{"compound": "AgPtAu₆", "space_group": "I4/mmm, no. 139", "method": "MACE-MPA-0 (machine-learned potential)", "remark": "without LO-TO splitting", "ω_max(Γ) [cm^-1]": 147}
{"compound": "Sr2SnRuO6", "space_group": "C2/m", "method": "LAK", "net magnetization [Bohr magnetons per atom]": 0.20}
{"compound": "C₁₂H₈N₂S₄", "space_group": "P-1, no. 2", "method": "r2SCAN+D3(BJ)-ATM", "theoretical direct gap Eg,dir [eV]": 1.338}
{"compound": "La₂AlGaO₆", "space_group": "R-3, no. 148", "method": "TASK", "theoretical E_gap [eV]": 5.57}
{"compound": "PdIn", "space_group": "Pm-3m", "system": "+1.5% biaxial strain in the (111) plane", "method": "HSE", "density of electronic states g(E) within roughly 0.2 eV on either side of the Fermi level [states/eV per atom]": 0.254, "avg. Fermi velocity vF [10⁵ m/s]": 14.12, "⟨σ∥⟩ (tension positive) [GPa]": 2.676}
{"compound": "WTi2", "space_group": "P-1", "method": "GGA-PBEsol", "atomic volume [A^3/atom]": 15.9}
{"compound": "Li₂HPS₄", "space_group": "P1, no. 1", "system": "[100] axis strained uniaxially by -3%", "method": "r²SCAN", "theoretical E_gap [eV]": 2.86}
{"compound": "ordered In₀.₆₂₅Ga₀.₃₇₅As", "space_group": "C2/m, no. 12", "method": "r²SCAN", "atomic volume [A^3/atom]": 21.4}
{"compound": "FeCo₁₀Ni", "space_group": "Pmm2, no. 25", "method": "OFR2", "density of electronic states g(E) within roughly 0.4 eV on either side of the Fermi level [states/eV per atom]": 0.907, "electron spin polarization in an energy window around EF [%]": -60.13, "maximum site-projected spin moment [μ_B]": 2.544}
{"compound": "Mn3Ir", "space_group": "P63/mmc", "system": "at 2 GPa", "method": "HSE", "theoretical E_gap [eV]": 0.00, "measured": "Mn3Ir (L12 (AuCu3 type), Pm-3m) at ambient pressure: band gap = 0 eV (metallic, no gap)"}
{"compound": "LaScAl₂O₆", "space_group": "P4/mmm, no. 123", "system": "+0.75% [100]/[001] shear strain", "method": "r²SCAN", "mean nearest-neighbour (NN) spacing [Å]": 1.997, "minimum first-shell coordination distance d_min of Sc [Å]": 2.565, "d_max from Sc to its first coordination shell [Å]": 2.621}
{"compound": "trifluoroarsine", "space_group": "Ama2, no. 40", "method": "HSE06+D3", "theoretical E_gap [eV]": 6.85}
{"compound": "Ti5Zn2Al", "space_group": "I4/mmm", "method": "HSE", "lowest zone-centre optic mode frequency (negative when imaginary) [cm^-1]": 149.2}
{"compound": "Pb₄SSe₂Te", "space_group": "F222, no. 22", "system": "under biaxial strain of +3% in the (110) plane, other dimensions fixed", "method": "GGA-PBEsol", "remark": "doubtful: it relaxed to a cell whose proportions differ from the given one's by over 8%", "energy relative to the unstrained structure [meV per atom]": 18.15, "⟨σ∥⟩ (tension positive) [GPa]": 3.145}
{"compound": "CoRh2S4", "space_group": "Fd-3m", "method": "PBEsol+DMFT", "theoretical E_gap [eV]": 0.00}
{"compound": "CCl₃F₃Si", "space_group": "C2/m, no. 12", "system": "at 1 GPa", "method": "HSE06+D3", "atomic volume [A^3/atom]": 19.8, "measured": "CCl3F3Si (C2/m) at ambient pressure: volume = 21.24 Å³/atom (diffraction)"}
{"compound": "calcium squarate", "space_group": "I4₁/amd, no. 141", "system": "[100] axis strained uniaxially by +0.8%", "method": "HSE", "theoretical E_gap [eV]": 5.52}
{"compound": "Ta4Ge3P", "space_group": "R-3m", "method": "r2SCAN+SOC", "density of electronic states g(E) within roughly 0.2 eV on either side of the Fermi level [states/eV per atom]": 0.355}
{"compound": "Pb₃CdTe₄", "space_group": "R-3m, no. 166", "system": "+1.2% (0001) biaxial strain", "method": "GGA-PBEsol", "atomic volume [A^3/atom]": 32.0}
{"compound": "Li2ThBi2", "space_group": "P-3m1", "method": "r²SCAN", "elastic modulus C13 [GPa]": 22.34, "elastic modulus C33 [GPa]": 64.81, "elastic modulus C44 [GPa]": 21.84, "ν (Hill average)": 0.239, "longitudinal sound speed in the polycrystalline material [km s⁻¹]": 3.052, "aggregate shear-wave velocity VS [km s⁻¹]": 1.786}
{"compound": "Ga₂Te₂ClBr", "space_group": "Cm, no. 8", "method": "vdW-DF-cx", "remark": "doubtful: it includes the strain energy of another functional's geometry", "E_f [eV per atom]": -0.70}
{"compound": "ordered Cd₀.₆₂₅Hg₀.₃₇₅S", "space_group": "P3m1, no. 156", "method": "Stillinger-Weber (force field)", "atomic volume [A^3/atom]": 24.9}
{"compound": "SrPdAgAsSb", "space_group": "P4/nmm, no. 129", "method": "HSE", "remark": "doubtful: it includes the strain energy of another functional's geometry", "E_f [eV per atom]": -0.65}
{"compound": "CrSI", "space_group": "Pmmn, no. 59", "method": "rev-vdW-DF2+SOC", "maximum site-projected spin moment [μ_B]": 2.883, "maximum on-site orbital magnetic moment (absolute value) [μ_B]": 0.009}